cubic ordered Cs0.75Rb0.25I in Im-3m | rev-vdW-DF2 | average volume per atom 46.6 Å3/atom
AgZn2AlSe4 in Pm | vdW-DF-C09 | average volume per atom 24.1 Å3/atom
orthorhombic LaBiIn2O6 in Pmn21, ε_biax = -1% in the (010) plane | PBEsol | average volume per atom 13.7 Å3/atom
monoclinic Ag7Cu3 in C2/m | PBEsol | average volume per atom 15.1 Å3/atom
trigonal InAl3As2P2 in P3m1, under uniaxial strain of -1% in the [11-20] direction | OFR2 | average volume per atom 22.6 Å3/atom
triclinic ZnSnGePAs in P1 | r2SCAN+rVV10 | average volume per atom 21.7 Å3/atom
orthorhombic TaVB4 in Pmma | HSE06 | average volume per atom 8.4 Å3/atom
tetragonal CrCuAl in I4mm | WC (remark: not the ground state; doubtful) | average volume per atom 12.3 Å3/atom
orthorhombic C14H8ClNO2 in P212121, P = 4.5 GPa | MACE-MPA-0+D3(BJ) (machine-learned potential) (remark: doubtful: it relaxed to a cell whose proportions differ from the given one's by over 8%) | average volume per atom 9.2 Å3/atom; vs measured: C14H8ClNO2 (P212121) at ambient pressure: volume = 10.99 Å³/atom (294 K, diffraction)
rhombohedral SnGe11Si2 in R3m | r²SCAN | average volume per atom 23.2 Å3/atom
hexagonal LaNiIn in P-62m | r²SCAN | average volume per atom 22.3 Å3/atom
rhombohedral Cd2Zn3Ga3 in R32 | PBEsol | average volume per atom 17.5 Å3/atom
monoclinic Pt2CuAl4 in C2/m | r²SCAN | average volume per atom 14.4 Å3/atom
monoclinic Li3VO4 in P2/c, under uniaxial strain of -1% in the [010] direction | PBEsol | average volume per atom 8.3 Å3/atom; vs measured: unstrained Li3VO4 (Pmn21): volume = 10.65 Å³/atom (diffraction)
orthorhombic C5H3I2N in Fmm2, under uniaxial strain of +1.5% in the [100] direction | r2SCAN+D3(BJ) | average volume per atom 16.3 Å3/atom; vs measured: unstrained C5H3I2N (Fmm2): volume = 16.30 Å³/atom (148 K, diffraction)
rhombohedral BaAgCl6 in R-3m | SevenNet-0 (machine-learned potential) | average volume per atom 27.8 Å3/atom
rhombohedral CsNa2Au3Sb2 in R-3m | WC | average volume per atom 27.6 Å3/atom
Ba4Al6O12Se in I-43m | r²SCAN | average volume per atom 18.9 Å3/atom
orthorhombic C2H3As in Cmc21 | r2SCAN+D3(BJ) | average volume per atom 13.9 Å3/atom
orthorhombic Sc7Ge2Te2 in Imm2 | r²SCAN | average volume per atom 22.5 Å3/atom
MnCo2Al in Fm-3m | OFR2 | average volume per atom 11.1 Å3/atom
hexagonal Na2Ag2GeSn in P-6m2 | PBEsol | average volume per atom 20.3 Å3/atom
monoclinic Zr4HfTaMo2C8 in C2/m, ε_biax = -2% in the (001) plane | PBEsol | average volume per atom 11.4 Å3/atom
HfV3Co4Si4 in Pm | r²SCAN | average volume per atom 12.4 Å3/atom
rhombohedral Mg3Sc2O6 in R3m | r²SCAN | average volume per atom 12.2 Å3/atom
NiPt2Cu3 in Pmmm | HSEsol | average volume per atom 12.6 Å3/atom
Cu | CHGNet 0.3.0 (machine-learned potential) | average volume per atom 11.8 Å3/atom; vs measured: volume = 11.49 Å³/atom (180 K, diffraction)
HfCr4Al3 in P4/mmm | rVV10 | average volume per atom 14.9 Å3/atom
rhombohedral Pb5SnZnTe7 in R3m | PBEsol | average volume per atom 31.4 Å3/atom
rhombohedral Sc3InAlN5 in R3m, P = 6 GPa | PET-MAD-S 1.6 (machine-learned potential) | average volume per atom 10.6 Å3/atom
monoclinic MoOBr2 in C2/m, ε_biax = +3.6% in the (100) plane | r2SCAN+rVV10 | average volume per atom 22.3 Å3/atom
1T-NbS2, under uniaxial strain of +2% in the [11-20] direction | GFN1-xTB (tight binding) | average volume per atom 15.5 Å3/atom